[PBE] CaMg2 [P63/mmc]: atomic volume = 28.3 Å³ per atom [measured: volume = 28.74 Å³/atom (293 K, diffraction)]
[HSE06+D3] La3Te4 [I-43d]: ΔEf = -1.91 eV per atom
[r2SCAN+rVV10] enargite-type copper(I) tetrathiophosphate: atomic volume = 16.9 Å³ per atom [measured: volume = 17.52 Å³/atom (diffraction)]
[PBEsol] Re2Al [I4/mmm]: atomic volume = 14.1 Å³ per atom
[r2SCAN+D3] Y5Pb3 [P63/mcm]: ΔEf = -0.76 eV per atom [measured: formation enthalpy = -519 kJ/mol, or -0.672 eV per atom (give or take 0.037, by direct synthesis calorimetry)]
[optB86b-vdW] antifluorite sodium monoxide: unit cell dimension a = 5.541 Å [measured: a = 5.55 Å (fluorite, X-ray diffraction)]
[r2SCAN+D3] wurtzite AlN [P63mc]: unit cell dimension a = 3.098 Å, c-axis lattice parameter = 4.961 Å [measured: a = 3.111, c = 4.979 Å (wurtzite)]
[PBEsol with ACBN0's U's] orthorhombic CsPbBr3 [Pnma], on the r2SCAN+rVV10 structure: theoretical band-gap energy = 2.82 eV